First-principles data

Crystal  Space group  System  Functional  Remark  Result  measured
C16H8N2  P-1  at 4 GPa  rVV10  -  volume 8.6 Å³/atom  C16H8N2 (P-1) at ambient pressure: volume 10.38 Å³/atom (103 K, diffraction)
Al3As4In  Cmmm, #65  -  r2SCAN meta-GGA  -  density of states within about 0.4 eV of the Fermi level 0.387 states/eV per atom  -
BaCo4P8Sr  P4/mmm, #123  +3% (001) biaxial strain, out-of-plane dimension fixed  DFT (PBEsol)  -  density of states within about 0.4 eV of the Fermi level 0.583 states/eV per atom; mean in-plane stress, positive in tension 7.160 GPa  -
AlPd3  I4/mmm, #139  -  EAM (force field)  doubtful: it relaxed to a cell whose proportions differ from the given one's by over 8%  bulk modulus 148 GPa  -